Calculated properties

Compound	Symmetry	Case	Theory	Remark	Result	expt.
monoclinic HfO2	P21/c	vacancy of O, on the O site with 3 Hf neighbours at a mean 2.08 Å, net spin 1 μB at charge +1 and 0 μB at charge 0, in a metastable form at charge 0	HSE06 + one-dimensional multiphonon theory	other routes probably dominate; such values missed their lab check badly, and real capture can be far faster	direct NMP electron capture cross section, 300 K, charge state +1 5e-17 cm²; direct NMP electron capture cross section, 150 K, charge state +1 5.1e-17 cm²; direct NMP electron capture cross section, 450 K, charge state +1 5.7e-17 cm²; nonradiative electron capture coefficient at 300 K, direct multiphonon emission, for a center initially in charge state +1 4.7e-10 cm³/s; apparent activation energy for thermally activated electron capture, from σ$_n$(T) near 300 K, capture at charge +1 0.01 eV	-
CrB-type ScSi	-	axes c < a < b	RPBE	-	a-axis length 4.029 Å; lattice constant b 9.987 Å; lattice parameter c 3.694 Å	a = 3.988, b = 9.882, c = 3.659 Å (powder, experimental cell quoted from ICSD 42946, on the paper's own axes)
non-crystalline In–Ga–Zn oxide with [In]:[Ga]:[Zn] = 3:1:2	-	O vacancy (charge +1; the missing O was bonded to 2 In, 1 Ga and 1 Zn; nearest metals In at 1.7 Å, In at 1.9 Å, Ga at 2.2 Å, Zn at 3.0 Å and Ga at 3.4 Å)	HSE	not checked against measurements; a learned potential made the glass; it may ionize in a larger cell	energy above the average of the two neighbouring charge states (positive values indicate a form that is never stable) 0.57 eV	-
conversion of CH$_3$C(O)OOH and Si(CH$_3$)(OSiH$_3$)$_3$ to CH$_3$COOH and Si(OCH$_3$)(OSiH$_3$)$_3$ in an aqueous medium	-	undissociated molecules at 1 mol/L in pure water, no explicit solvent	LC-ωPBE-D3(BJ)/SMD//B3LYP-D4	checked against only a few measurements	reaction free energy at 25 °C -325.9 kJ/mol	-
the gas-phase dissociative electron attachment e⁻ + BHMe → BMe + H⁻	-	-	PBE0-D3(BJ)//ωB97X-D3(BJ)	not checked against measurements	0 K thermochemical threshold energy 2.73 eV	-
B20 CoSi(001)/C/B20 CoSi(001) junction with 7.8 C atoms/nm²	-	listed from the bottom up, close-packed rows parallel	r²SCAN	this method missed its lab check; an idealized interface; a lower structure may exist	minimum work of separation 2.78 J m⁻²	-
Ab Bc-stacked BN bilayer at 0° twist	-	under a vertical pressure of 0.5 GPa, sites lettered from the bottom, anions in capitals	DFT-LDA	not checked against measurements	VB edge position relative to E$_{vac}$ on the upper side -5.974 eV; E$_C$ − E$_{vac}$,top -1.667 eV	-
4H-CSi	-	La-on-C substitution, on the 2b site with 4 Si neighbours at a mean 1.88 Å, in the growth that favours it most, with chemical potentials relative to the elements of -1.03 eV for La and -0.01 eV for C	r²SCAN with HSE06 band edges	not converged with the cell's size; an unsure finite-size correction; not checked against measurements	formation energy E$_f$ of the defect with charge +4 for a Fermi level at the top of the valence band 7.92 eV; formation energy E$_f$ of the defect with charge +3 for a Fermi level at the top of the valence band 8.42 eV	-
low-density a-InGaZnO$_4$ model with ρ = 5.24 g·cm⁻³	-	O atom (bonded to 1 In, 1 Ga and 2 Zn; 2.94 Å from the defect) at an O vacancy (charge 0; the missing O was bonded to 1 In, 1 Ga and 2 Zn; nearest metals Ga at 1.5 Å, In at 1.9 Å, Zn at 2.4 Å, Zn at 2.5 Å and Zn at 3.6 Å)	LAK on r²SCAN geometries	such values missed their lab check; a learned potential made the glass	¹⁷O quadrupolar coupling constant C_Q 3.05 MHz	-
CH$_3$NH adsorbed on Al-terminated γ-TiAl(110)	-	-	rev-vdW-DF2	-	net adsorbate charge (Bader partitioning of the electron density) -0.91 e; work function shift on adsorption at 1 adsorbate per 1.37 nm² -0.36 eV; ω$_{max}$ of the adsorbate (harmonic) 3314 cm-1	-
freestanding ZrO$_2$ membrane with (001) faces and 6 cation layers, derived from the monoclinic P21/c polymorph	-	with 1 × (O replaced by 2 Cl) on each face per 27 Å² cell	r²SCAN+rVV10	not checked against measurements	Δd_1,2/d$_{bulk}$ (cation layers counted from the surface, average of both surfaces) -8.3 %; Δd_2,3/d$_{bulk}$ (cation layers counted from the surface, average of both surfaces) -3.1 %; Δd_3,4/d$_{bulk}$ (cation layers counted from the surface, average of both surfaces) -2.1 %	-
NV	#187	neutral N vacancy defect, rich limits set by the pure elements or spontaneous vacancies, ignoring other compounds	PBEsol on r²SCAN geometries	not checked against measurements	V-rich formation energy 1.15 eV; N-rich formation energy 3.91 eV	-
the gas-phase reaction NiCp2 → NiCp + Cp	-	-	PBE0-D3(BJ)	-	interatomic distance from nickel to the carbon atom of the leaving ligand in the reactant 2.182 Å; total Wiberg-Mayer bond index to the leaving ligand 0.90; q$_{Bader}$(leaving ligand) in the reactant -0.42 e; vertical electronic dissociation energy (unrelaxed fragments) 387 kJ/mol	-
β-N$_4$Si$_3$	-	Si vacancy defect, charge -2, on the N site with 3 Si at 1.73 Å	r²SCAN	-	Bader effective charge of an individual N atom at a distance of 1.2 Å from the defect center -1.50 e; Bader effective charge of an individual Si atom at a distance of 1.6 Å from the defect center 3.06 e; Bader effective charge of an individual Si atom at a distance of 2.0 Å from the defect center 3.07 e; Bader effective charge of an individual N atom at a distance of 2.3 Å from the defect center -2.27 e; avg. Bader charge (2 N sites, 2.7 Å from defect center) -2.22 e; partial charge q from Bader analysis of one N atom 2.8 Å away from the defect center, the lower in signed value of 2 types there -2.29 e	-
isolated system of one neutral nickel atom and one neutral tellurium atom	-	lowest electronic state found, head-on collision, by centre-of-mass energy	scalar-relativistic PBE0	not checked against measurements	r$_{min}$ at 1 eV 1.784 Å; r$_{min}$ at 3 eV 1.706 Å; r$_{min}$ at 10 eV 1.549 Å; r$_{min}$ at 30 eV 1.347 Å; r$_{min}$ at 100 eV 1.092 Å; r$_{min}$ at 300 eV 0.866 Å	-
the reaction Si2H6* → SiH3SiH2* + H* on Si-terminated tetragonal MoSi2(112)	-	-	RPBE//rev-vdW-DF2	not checked against measurements	ΔE$_r$ (each adsorbed species calculated separately) -1.17 eV	-
Pt$_2$Si	#139	-	RPBE//rev-vdW-DF2	-	enthalpy of formation at 298 K (harmonic approximation) -0.709 eV atom⁻¹	-
gas-phase electron-impact dissociative ionization PO$_2$H + e⁻ → O⁺ + P(O)H + 2e⁻	-	-	B2GP-PLYP-D3(BJ)//ωB97X-D3(BJ)	not checked against measurements	0 K thermochemical threshold energy 19.42 eV	-
surface reaction SiClOC(CH$_3$)(CHC(CH$_3$)(O))(ads) → SiOC(CH$_3$)(CHC(CH$_3$)(O))(ads) + Cl(ads) on CsCl-type RuSi(110) with Ru/Si termination	-	-	harmonic transition-state theory on optB88-vdW//rev-vdW-DF2	the same calculation in rev-vdW-DF2 missed its lab check on barriers	log10 k$_{fwd}$ (s⁻¹) at 200 °C 4.0; log10 k$_{fwd}$ (s⁻¹) at 300 °C 5.8; log10 k$_{fwd}$ (s⁻¹) at 400 °C 7.1; log10 of the reverse rate coefficient in s⁻¹ per surface site at 300 °C, for unit coverages of the reacting species 11.4	-
gas-phase dissociative electron attachment e⁻ + AlMe(OMe)2 → AlMe(OMe)⁻ + OCH3	-	-	PBE0-D3(BJ)//ωB97X-D3(BJ)	not checked against measurements	0 K thermochemical threshold energy 3.62 eV	-
the gas-phase reaction SeCl2 + NH3 → SeCl(NH2) + HCl	-	-	transition-state theory on CCSD(T)//PBE0-D3(BJ)	not checked against measurements; the barrier from the reactants' complex may be much higher	log10 of the effective first-order rate constant in s⁻¹ for 100 Pa of coreactant at 200 °C 0.5; log10 of the effective first-order rate constant in s⁻¹ for 100 Pa of coreactant at 300 °C 0.9; log10 of the effective first-order rate constant in s⁻¹ for 100 Pa of coreactant at 400 °C 1.1	-
c-Si	-	Tc substitutional, charge 0, spin 1/2, about D2d symmetry, nucleus: Tc with 4 Si at 2.37 Å, part of the defect and with the most spin	r²SCAN on HSE06 geometries	transition-metal guests' couplings missed their lab check; the orbital term is left out, and may be large	isotropic ⁹⁹Tc hyperfine coupling a -122 MHz; axial ⁹⁹Tc hyperfine coupling b (A∥ = a + 2b) 73.2 MHz	-
β-ZrF$_4$(100) with one additional formula unit of ZrF$_4$	-	reaction ZrCl2* + F* + HCl(g) → ZrCl3* + HF(g) at the added Zr atom (originally bonded to 6 F), 1.54 nm² cell	rev-vdW-DF2//r²SCAN+rVV10	not checked against measurements	ΔE of ligand uptake 0.25 eV	-
zinc blende Al0.75Sc0.25N with Mg on 2.08% of the cation sites and O on 2.08% of the anion sites	-	stress-free, one quasi-random Al35Sc12MgN47O cell	HSE06 on r²SCAN+rVV10 geometries	this method missed its lab check	calculated energy band gap (counting any defect levels) 4.02 eV	-